Computed values

formula & symmetry & case & theory & remark & result & experimental value \\
\hline
Au & Fm-3m & (111) surface, slab: large & r²SCAN & - & adsorption energy E_ads of H at the r2SCAN level 0.14 eV; OH adsorption energy (r2SCAN) 1.09 eV; r2SCAN adsorption energy of H relative to that of OH -0.95 eV & - \\
VSe2I2 & C2/m, No. 12 & (010)-oriented surface & r2SCAN+D4 & - & γ_surf 0.16 J/m^2 & - \\
GaCa3N3 & P63/m, No. 176 & - & HSE06 & - & calculated energy gap 1.88 eV & - \\
SiP2O7 & P63/m, No. 176 & - & r²SCAN & - & V/N 11.6 Å³/atom & SiP2O7 (P21/c): volume = 11.01 Å³/atom (diffraction) \\
V3Ti3Ge5 & C2/m, No. 12 & (110)-oriented surface & r²SCAN & - & γ_surf 1.83 J/m^2 & - \\
Hf3S & Cmcm, No. 63 & - & r²SCAN & - & V/N 18.7 Å³/atom & - \\
SbTe2 & P21/m, No. 11 & - & r2SCAN+D4 & - & mean specific surface energy of the Wulff polyhedron 0.21 J/m^2; Wulff area fraction of the main facet family 33 %; equilibrium morphology flatness 1.57; particle elongation (Gibbs–Wulff construction) 1.13; equilibrium crystal shape (ECS) sphericity Ψ 0.88; ΔE_f (5 nm particle) 0.011 eV atom⁻¹ & - \\
VTiO4 & Pc, No. 7 & - & r2SCAN+U+rVV10 & - & theoretical density 4.51 g/cm³ & - \\
hexagonal close-packed Zr & - & NSP calculation & r²SCAN & - & theoretical density 6.44 g/cm³; atomization energy per atom 5.67 eV atom⁻¹; N(E_F) 0.766 per eV per atom & Zr (P63/mmc): cohesive energy = 6.31 eV per atom (heat of atomization); Zr (hexagonal, P63/mmc): density = 6.49 g/cm³ \\
Hg2NpO4 & P-1 & - & r2SCAN+rVV10 & - & compression modulus 55 GPa & - \\
ZnAuLaAs2 & Cm, No. 8 & - & r2SCAN+rVV10 & - & compression modulus 83 GPa & - \\
Ga2Rh3Sc & Cmmm, No. 65 & - & r²SCAN & - & V/N 14.4 Å³/atom & - \\
Cu7Y2 & R-3m, No. 166 & - & r²SCAN & - & magnetic moment per atom 0.00 μ_B/atom & - \\
ScAlB2O6 & R-3, No. 148 & - & r2SCAN+rVV10 & - & conduction-band density of states effective mass 7.78 m_e; valence-band DOS effective mass 3.81 m_e; smallest splitting between the lowest and next conduction bands near the conduction band minimum 0.12 eV; minimum directional electron effective mass 2.74 m_e; electron effective mass in the heaviest direction 9.60 m_e; abs(E_c↑ − E_c↓) 0.00 eV & - \\
CdAg2GeTe3Se & Cm, No. 8 & interstitial Na atom & the study of a defect (r2SCAN+rVV10, against HSE06's band edges) & - & defect formation energy E_f (E_F at midgap, most favorable chemical potentials) 0.95 eV; formation energy of the interstitial with the Fermi level at midgap, referenced to the pure element -1.09 eV & - \\
Ni2Co & Immm, No. 71 & (110)-oriented surface & r²SCAN & - & workfunction 4.99 eV & - \\
GaMg2SbO6 & R3, No. 146 & (0001)-oriented surface & r²SCAN & - & γ_surf 1.10 J/m^2 & - \\
Zr4MgN5 & I4/m, No. 87 & interstitial F atom & r²SCAN & - & E_b of one added F atom 0.66 eV; volume occupied by a single inserted F atom 11.4 Å3; difference in total cell magnetic moment (with minus without one interstitial F atom) 0.00 Bohr magnetons & - \\
SmIr3P & I4mm & - & r²SCAN & - & theoretical density 14.92 g/cm³; energy above the convex hull of competing phases -29 meV atom⁻¹; N(E_F) 0.52 per eV per atom & - \\
Co2FeSi & Fm-3m & neutral Fe vacancy, Fe-rich & r²SCAN & - & E_form 1.13 eV & - \\
ZnGdGe & P63/mmc, No. 194 & - & r2SCAN+rVV10 & - & magnetic moment per atom 0.00 μ_B/atom & - \\
InY4Te3 & Cmmm, No. 65 & (201)-oriented surface & r²SCAN & - & workfunction 3.39 eV & - \\
PdI2O6 & Pbca, No. 61 & - & r2SCAN+rVV10 & - & formation energy -0.35 eV atom⁻¹ & - \\
Sn2Ir2Si & P63/mmc, No. 194 & - & r²SCAN & - & V/N 19.1 Å³/atom & - \\
SnMgAsP & Cc, No. 9 & - & HSE06 & - & magnetic moment per atom 0.00 μ_B/atom & - \\
Ni8Ta5 & R-3m, No. 166 & - & r²SCAN & - & formation energy -0.22 eV atom⁻¹ & - \\
Zn2GeO4 & R-3, No. 148 & (21-31)-oriented surface & r²SCAN & - & γ_surf 1.01 J/m^2 & - \\
Mg5Sc7 & Cm, No. 8 & (20-1)-oriented surface & r²SCAN & on the Mg side of (20−1), next to Sc & energy barrier for H2 dissociation from the molecularly adsorbed state (r²SCAN) 0.01 eV; r2SCAN energy of H2 fragments coadsorbed on neighboring sites -2.11 eV; E_TS for H2 dissociation in r2SCAN -0.22 eV & - \\
Sr2AlWO6 & Fm-3m & - & r²SCAN & - & magnetic moment per atom 0.10 μ_B/atom & - \\
Ba15Hf16GeO48 & R3m & - & PBEsol & - & compression modulus 162 GPa & - \\
chalcopyrite GaLiTe2 & - & - & r²SCAN & - & theoretical density 4.59 g/cm³; energy above the convex hull of competing phases -30 meV atom⁻¹; atomization energy per atom 2.98 eV atom⁻¹ & - \\
Cd2HgS3 & Cc, No. 9 & neutral S vacancy & HSE06 & - & M_tot(with vacancy) − M_tot(pristine) 0.00 Bohr magnetons & - \\